Computed values

* hexagonal Co4PtNi in P6/mmm: PET-OMat-S (machine-learned potential) volume 11.9 Å³/atom
* ferroelectric LiTaO3: r²SCAN volume 10.5 Å³/atom [experiment: volume 10.57 Å³/atom (293 K, diffraction)]
* Sr4RhAu in P4/mmm, 1 + 1 superlattice: r²SCAN volume 34.4 Å³/atom
* rhombohedral ZrTaC2 in R-3m, (2,2) superlattice: GGA-PBEsol volume 11.8 Å³/atom
* CaCl2 in P42/mnm: GGA-PBEsol volume 27.8 Å³/atom [experiment: CaCl2 (Pnnm): volume 28.09 Å³/atom (diffraction)]
* tetragonal ZrTiPt2Ni2Cd2 in P-4m2, (1,1) superlattice: GGA-PBEsol volume 15.5 Å³/atom
* Heusler NbCo2Al in Fm-3m: MACE-MPA-0 (machine-learned potential) volume 13.0 Å³/atom
* trigonal Hf2NiCu3AlGa in P3m1, (1,1) superlattice: r²SCAN volume 14.7 Å³/atom
* InGaAs2 in P3m1, 1 + 1 superlattice: HSE volume 25.7 Å³/atom
* orthorhombic AlGaSe3 in Pmm2, (1,1) superlattice: GGA-PBEsol volume 24.5 Å³/atom
* cubic NbCd3 in Pm-3m: GGA-PBEsol volume 18.8 Å³/atom [experiment: volume 18.72 Å³/atom (diffraction)]
* hexagonal YLu in P-6m2, (1,1) superlattice: r²SCAN volume 31.4 Å³/atom